Computed values

[PBEsol ΔSCF, scaled to measurement] Cs2NaGdH4F2 in I4/mmm: estimated lowest 4f→5d absorption energy of Ce³⁺ = 2.36 eV
[r²SCAN+rVV10] BaIr4Sb12 in Im-3, (100) surface: surface formation energy = 0.77 J/m2
[r²SCAN] CoTi3TaO10 in C2/m: mass density = 5.31 g cm⁻³, E_hull (compound itself excluded from the hull) = 44 meV/atom, E_coh = 6.57 eV atom⁻¹
[r²SCAN] Ca3Pd4Pb13 in Pmma: formation enthalpy = -0.36 eV atom⁻¹
[r²SCAN] Hf3ReSi3 in Cmcm: B_0 = 184 GPa
[r²SCAN] Sc2GaAs in Cmcm, (111) surface plane: surface formation energy = 0.99 J/m2
[r²SCAN+rVV10] Rb5Gd2Sc3O10 in Cmcm: mass density = 5.51 g cm⁻³, E_hull (compound itself excluded from the hull) = 25 meV/atom, E_coh = 5.64 eV atom⁻¹
[r²SCAN] NdRuSi2 in P2_1/m, (111) surface plane: work function φ = 4.04 eV